With RPBE, we obtain for cubic perovskite barium iridium trioxide a speed of sound for longitudinal waves of 4.72 km/s, a transverse elastic wave velocity of 2.28 km/s and a Debye temperature T_D of 315 K. In the lab, BaIrO3 (3C) shows a Debye temperature of 335 K (calorimetric, low-temperature specific heat). Calculations on α-dimagnesium silicate (r²SCAN-relaxed geometry) with HISS yield a calculated lowest direct bandgap of 7.83 eV. In experiments on Mg2SiO4 (Pnma), the band gap is 8.7 eV (forsterite, 300 K, normal-incidence specular reflectance). Calculations on half-Heusler MnPtSn (F-43m) with SCAN yield a spin contribution to the Mn magnetic moment of 4.09 Bohr magnetons. Measurements on MnPtSn (F-43m) find an ordered moment of 3.52 μB (cubic half-Heusler, for Mn, 2 K, powder neutron diffraction). Calculations on orthorhombic dicalcium germanide with B3LYP yield an average volume per atom of 28.7 Å³/atom. As measured, Ca2Ge (P63mc) has a volume of 31.39 Å³/atom (diffraction). With HSE06+D3, we obtain for α-tin(II) oxide an average volume per atom of 16.4 Å³/atom. Experimentally, it has a volume of 17.48 Å³/atom (diffraction). With HSE, we obtain for B11 TiAg a formation energy from the elements of -0.04 eV/atom. In experiments on TiAg (P4/nmm), the formation enthalpy is -3.199 kJ/mol (powder, direct synthesis calorimetry). Calculations on LiMgVO₄ (Cmcm, #63) with HSE yield a calculated lowest direct bandgap of 5.39 eV. As measured, it has a band gap of 3.43 eV (powder, UV-Vis diffuse reflectance). With r2SCAN+D3, we obtain for tetragonal strontium molybdate(VI) (remark: of the electrons alone, at long wavelengths) a refractive index of 1.87 and a linear birefringence of 0.00265. Experiment gives SrMoO4 (I41/a) a refractive index of 1.91 (at 589 nm). Calculations on iron dibromide (FeBr₂) (P3̄m1, #164) with OFR2 (remark: in its own antiferromagnetic order) yield a magnetic moment of 0.00 μB per atom. Measurements on it find a saturation moment per atom of 1.416 μB (in a saturating field, 4.2 K, magnetization above the metamagnetic transition at 3.15 T). With optB88-vdW, under hydrostatic pressure, we obtain for ilmenite FeTiO3 (R-3) a bulk modulus of 190 GPa. In the lab, it shows a bulk modulus of 177 GPa (ilmenite, isothermal, K' fixed at 4, high-pressure X-ray diffraction). With BEEF-vdW, we obtain for RuB2-type osmium diboride a lattice constant a of 2.887 angstrom, a lattice parameter b of 4.697 angstrom and a unit-cell parameter c of 4.098 angstrom. In experiments on OsB2 (Pmmn), a = 4.685, b = 2.873, c = 4.077 Å (orthorhombic, powder XRD, on the paper's own axes). Calculations on wurtzite GaN (P63mc) with GGA-PBEsol yield a calculated band gap of 1.86 eV. Measurements on GaN (P63mc) find a band gap of 3.5 eV (wurtzite, 300 K). Calculations on rocksalt magnesium monosulfide (Fm3̄m, #225) with HSEsol yield a calculated band gap of 3.79 eV. Calculations on Tl2TeBr6 (P4/mnc) with r2SCAN-L yield a formation energy from the elements of -0.69 eV/atom. With RPBE, we obtain for CTGS (calcium tantalum gallium silicate) a formation energy from the elements of -2.49 eV/atom. With BEEF-vdW, we obtain for Cd₄P₂I₃ (Pbca, #61) a formation energy from the elements of -0.36 eV/atom.